Calculated properties

With r2SCAN, we obtain for Y$_{2}$Cu$_{3}$AlGa (No. 8) a volume of 18.0 Å³ per atom.
With PET-OMat-S (machine-learned potential), we obtain for Ta$_{4}$NbV$_{2}$ (No. 11) a volume of 17.0 Å³ per atom.
With EAM (force field), we obtain for Fe$_{2}$CoPt$_{2}$Ni (No. 99) a volume of 12.2 Å³ per atom.
Calculations on Hg$_{3}$PbTe$_{4}$ (No. 221) with MS2 yield a volume of 28.6 Å³ per atom.
Calculations on In2SnMoO8 (Cmmm) with r2SCAN yield a volume of 12.4 Å³ per atom.
Calculations on TaMoSiC3 (Cm) with PET-OMAD-S (machine-learned potential) yield a volume of 12.3 Å³ per atom.
With PET-MAD-S 1.6 (machine-learned potential), we obtain for Nb$_{3}$Mo$_{3}$Si$_{2}$ (No. 155) a volume of 15.5 Å³ per atom.
When IrGe (Pnma) is measured, the volume is 15.37 Å³/atom (diffraction). With r2SCAN, we obtain for IrGe (No. 62) a volume of 15.6 Å³ per atom.
Calculations on La$_{2}$Pd$_{6}$SnGe (No. 12) with r2SCAN yield a volume of 20.9 Å³ per atom.
Calculations on Mg$_{4}$Pd$_{5}$Cu (No. 123) with r2SCAN yield a volume of 15.1 Å³ per atom.
Calculations on Li$_{2}$MnTeO$_{6}$ (No. 5) with SevenNet-0+D3(BJ) (machine-learned potential) yield a volume of 10.8 Å³ per atom.
With PET-OMAD-S (machine-learned potential), we obtain for ZnN6 (C2) a volume of 14.4 Å³ per atom.
Calculations on Sc$_{4}$AlSeS$_{2}$ (No. 10) with PBEsol yield a volume of 18.7 Å³ per atom.
With PET-MAD-S 1.6 (machine-learned potential), we obtain for PbGeSi14C4 (P1) a volume of 16.7 Å³ per atom.
Calculations on La$_{4}$RuCuAu$_{2}$ (No. 25) with PBEsol yield a volume of 25.0 Å³ per atom.
In the lab, SnO2 (P42/mnm) shows a volume of 11.97 Å³/atom (diffraction). With PBEsol, we obtain for α-PbO2-type SnO$_{2}$ (No. 60) a volume of 11.9 Å³ per atom.
With SCAN, we obtain for Zr$_{2}$SiGeO$_{8}$ (No. 119) a volume of 11.4 Å³ per atom.
Calculations on SrEuCa$_{12}$ (No. 148) with PBEsol yield a volume of 40.8 Å³ per atom.
With r2SCAN+rVV10, we obtain for Cs2Cu2Cd2SeS3 (Cm) a volume of 26.9 Å³ per atom.
Calculations on Ta$_{4}$NbFe (No. 12) with HSE12s (remark: doubtful) yield a volume of 17.5 Å³ per atom.
Calculations on SrPt$_{2}$SnAs (No. 11) with r2SCAN yield a volume of 21.4 Å³ per atom.
With PBEsol, we obtain for Ge4Sn4SeSTe6 (I4mm) a volume of 27.2 Å³ per atom.
Experiment gives Ca2AsI (R-3m) a volume of 31.10 Å³/atom (diffraction). With PBEsol, we obtain for Ca$_{2}$AsI (No. 166) a volume of 29.8 Å³ per atom.
Calculations on LaCoPbGeSi (Imm2) with r2SCAN+rVV10 yield a volume of 20.4 Å³ per atom.
Calculations on Ta$_{2}$NbC$_{3}$ (No. 164) with r2SCAN yield a volume of 11.2 Å³ per atom.
With PBEsol, we obtain for Ti4Mn4Co4SnGe3 (P-43m) a volume of 12.2 Å³ per atom.
With PET-OMAD-S (machine-learned potential), we obtain for RbK5P2 (P3m1) a volume of 34.9 Å³ per atom.
Experimentally, MgCu2SiSe4 (Pmn21) has a volume of 21.98 Å³/atom (293 K, diffraction). With PBEsol, we obtain for MgCu$_{2}$SiSe$_{4}$ (No. 121) a volume of 21.6 Å³ per atom.
Calculations on Ta2WAu (Ama2) with PBEsol yield a volume of 16.8 Å³ per atom.
Calculations on BaSr$_{2}$V$_{2}$O$_{8}$ (No. 160) with r2SCAN yield a volume of 14.8 Å³ per atom.
Experiment gives ZnTe (F-43m) a volume of 28.08 Å³/atom (diffraction). Calculations on zinc-blende ZnTe with Stillinger-Weber (force field) yield a volume of 28.4 Å³ per atom.
Calculations on Cd$_{5}$S$_{2}$Se$_{3}$ (No. 8) with PET-MAD-S 1.6 (machine-learned potential) yield a volume of 27.4 Å³ per atom.